Calculations on Hf6Ni16Ge7 in Fm-3m with SevenNet-0 (machine-learned potential) yield a formation energy of -0.61 eV/atom.
With PET-OMAD-S (machine-learned potential), we obtain for rhombohedral Al1 In1 S3 in No. 155 a volume of 19.5 Å³/atom.
With SCAN, we obtain for the Cd_In defect (site 1 of 4) in trigonal Ga1 In2 N3 in No. 156 (25% Cd) (remark: doubtful: the moment doesn't fit the electron count, so bands are partly filled on this k-mesh) a net spin moment of the cell of 0.688 μB and a largest spin moment on one atom of 0.293 μB.
With DFT-PBE, we obtain for the (110) face of cubic Ni1 Si1 V1 in No. 216 (9.7 Å film) a calculated band gap of 0.00 eV.
With DFT-PBEsol, we obtain for tetragonal Ag1 Hf2 in No. 139 a density of states within about 0.4 eV of the Fermi level of 0.490 states/eV per atom.
Calculations on the (100) surface of HfZrO4 in P21 (15.3 Å film) with DFT-PBEsol (remark: doubtful: it includes the strain energy of another functional's geometry) yield a surface energy of 1.67 J/m2.
With DFT-PBE, we obtain for a two-dimensional crystal of Br1 C2 I1 Y2 a mean distance to the nearest neighbour of 2.221 Å, a height between the outermost atoms of 7.100 Å, a lattice constant a of 3.853 Å, a lattice constant b of 7.154 Å, a mean distance from Br to its 3 nearest neighbours of 2.953 Å and a mean distance from I to its 3 nearest neighbours of 3.150 Å.
With PBE+D3(BJ), we obtain for TaNbS4 in P2/m a formation energy of -1.17 eV/atom.
With DFT-PBEsol, we obtain for the Hf_Zr defect in orthorhombic Mo1 S4 Zr1 in No. 59 (1 in 4) (remark: doubtful: it includes the strain energy of another functional's geometry) a substitution energy of 0.04 eV.
Calculations on rhombohedral Bi1 In1 Se2 Te1 in No. 160 with HSE06@PBE yield a calculated smallest direct gap of 1.305 eV.
With DFT (LDA), we obtain for tetragonal Br2 Cs1 I2 K2 Rb1 in No. 119 (remark: doubtful: it includes the strain energy of another functional's geometry) an energy of mixing from CsRb3I2Br2 and CsK3I2Br2 in the I4/mmm structure of -1.812 meV/atom.
With PBE+D3(BJ), we obtain for the Sb_Te^0 defect in rhombohedral Bi1 Sb1 Se2 Te1 in No. 160 (35-atom cell, from the pure elements) a formation energy of 1.05 eV.
Calculations on Ru2GeSi in P21 with DFT-PBE (remark: doubtful: the gap is so narrow that the bands may be crossed or inverted) yield a calculated band gap of 0.14 eV. Experimentally, RuSi0.5Ge0.5 (alloy, P213) has a band gap of 0.2 eV (electrical transport).
Calculations on SiC in R-3m with DFT (LDA) yield a lattice constant a of 3.057 Å, a lattice constant c of 15.86 Å, a density of 3.112 g/cm³, a mean distance to the nearest neighbour of 1.738 Å and a shortest distance between two atoms of 1.589 Å. In experiments on SiC (moissanite (hexagonal), P63mc), the density is 3.2 g/cm³.
With SevenNet-0+D3(BJ) (machine-learned potential), we obtain for rhombohedral Al1 Cd1 In1 O4 in No. 160 (remark: without LO-TO splitting) a highest zone-center phonon of 634 cm-1.
With DFT-r2SCAN, we obtain for rock-salt ZrN in No. 225 a density of states within about 0.2 eV of the Fermi level of 0.323 states/eV per atom and a mean Fermi velocity of 10.47 10⁵ m/s.